Calculated properties

Calculations on YIn3Se6 (No. 146) with hybrid DFT (HSE06) yield a calculated minimum direct band gap of 1.19 eV and a calculated electronic band gap E_g with SOC included of 0.99 eV.
With hybrid DFT (HSE06), we obtain for ZrSnI6 (No. 163) a calculated minimum direct band gap of 2.14 eV and a calculated electronic band gap E_g with SOC included of 1.99 eV.
Calculations on GaAlSb2 (R3m) with hybrid DFT (HSE06) yield a calculated minimum direct band gap of 1.00 eV, a calculated electronic band gap E_g with SOC included of 0.77 eV, a D_calc of 4.85 g/cm3 and an E_hull (compound itself excluded from the hull) of 3 meV atom⁻¹.
With r²SCANh, we obtain for Cu4TiS4 (No. 121) a calculated minimum direct band gap of 2.57 eV, a D_calc of 4.60 g/cm3 and an E_hull (compound itself excluded from the hull) of -60 meV atom⁻¹.
With hybrid DFT (HSE06), we obtain for Ba4In2Te2Se5 (No. 127) a calculated minimum direct band gap of 2.71 eV and a calculated electronic band gap E_g with SOC included of 2.49 eV.
Calculations on Ca2CdSb2 (No. 62) with hybrid DFT (HSE06) yield a calculated minimum direct band gap of 0.93 eV.
With hybrid DFT (HSE06), we obtain for SrZn2N2 (No. 164) a calculated minimum direct band gap of 1.66 eV and a calculated electronic band gap E_g with SOC included of 1.65 eV. Experiment gives it a band gap of 1.6 eV (powder).
With hybrid DFT (HSE06), we obtain for ZnInGaS4 (No. 82) a calculated minimum direct band gap of 3.09 eV.
With hybrid DFT (HSE06), we obtain for Ti2VO4 (No. 12) a calculated minimum direct band gap of 2.19 eV, a D_calc of 4.52 g/cm3 and an E_hull (compound itself excluded from the hull) of 11 meV atom⁻¹.
With hybrid DFT (HSE06), we obtain for NaTe (Pbcn) a calculated minimum direct band gap of 1.05 eV.
With r²SCANh, we obtain for thiospinel CoRh2S4 (No. 227) a calculated minimum direct band gap of 1.41 eV, a calculated electronic band gap E_g with SOC included of 1.30 eV, a D_calc of 5.43 g/cm3 and an E_hull (compound itself excluded from the hull) of -21 meV atom⁻¹.
With hybrid DFT (HSE06), we obtain for K2Ca2Si2O7 (P-31m) a calculated minimum direct band gap of 6.89 eV.